Calculated properties

1. BaInNb2O6 (space group Fm-3m): DFT (r2SCAN) formation energy -2.7 eV/atom
2. LiInP (space group P63/mmc): hybrid DFT (HSE06) computed minimum direct energy gap 1.39 eV, computed fundamental gap including spin–orbit effects 1.21 eV, mass per unit volume 4.06 g/cc, decomposition energy ΔEd (compound minus competing phases) 5 meV per atom
3. rhombohedral Pb2ZrGeO6 (space group R3m): DFT (r2SCAN) bulk modulus K 154 GPa
4. Ta7Ru5 (space group P-3m1): DFT (r2SCAN) formation energy -0.3 eV/atom
5. Ba2Ti2Fe2As4O (space group I4/mmm): DFT (r2SCAN) formation energy -1.3 eV/atom
6. tetragonal CuBe2BS4 (space group P-42m), (1 0 1) slab: DFT (r2SCAN) (remark: may be polar) surface energy γ 0.6 J m-2
7. tetragonal CuPdO2 (space group I4_122), temperature: 300: Boltzmann equation in PET-MAD, on a structure that the potential relaxed and DFT didn't relative weight of the Wigner coherence term in κ_lat at 300 K (BTE with an ML interatomic potential) 0.93 %, Γ_4ph/Γ_total of heat-carrying modes (300 K, BTE, ML potential) 14.0 %, mean free path above which phonons carry half of the heat at 300 K (Boltzmann transport, machine-learned potential) 105.2 nm, phonon thermal conductivity along a at 300 K from the BTE with MLIP force constants 32.61 W/mK, MLIP-based phonon thermal conductivity in the b direction at 300 K from Boltzmann transport theory 32.61 W/mK, lattice thermal conductivity along [001] at 300 K obtained by solving the BTE with MLIP force constants 28.11 W/mK
8. orthorhombic SrCaSnSi2 (space group Pnma): DFT (r2SCAN) formation energy -0.5 eV/atom
9. hexagonal NaLi2C12 (space group P6/mmm), spin-orbit: if heavy: r2SCAN with the coupling to phonons γ (r2SCAN, with SOC correction if any) 7.40 mJ/(mol K²)
10. rhombohedral TiAuGa (space group R3m): DFT (r2SCAN) bulk modulus K 130 GPa
11. orthorhombic Li2In3Sn3 (space group Imm2): DFT (r2SCAN) magnetic moment 0.0 Bohr magnetons per atom
12. cubic LiNi4Be3 (space group Im-3m), spin-orbit: if heavy: DFT (r2SCAN) ρ(300 K) for 8 nm × 8 nm wire (r2SCAN, SOC-corrected where applicable) 26.2 micro-ohm cm
13. FeGe (space group Pnma): DFT (r2SCAN) volume 14 Å³/atom [expt.: FeGe (P213): volume = 12.89 Å³/atom (diffraction)]
14. L11 PtCu (space group R-3m): DFT (r2SCAN) formation energy -0.2 eV/atom
15. FeGeO3 (space group P2/m): r2SCAN+U mass per unit volume 4.15 g/cc
16. monoclinic Li3LuAt6 (space group C2): HSE06 with independent particles, at long wavelengths static birefringence Δn (HSE06, IPA) 0.015, HSE06 independent-particle refractive index in the long-wavelength limit 2.19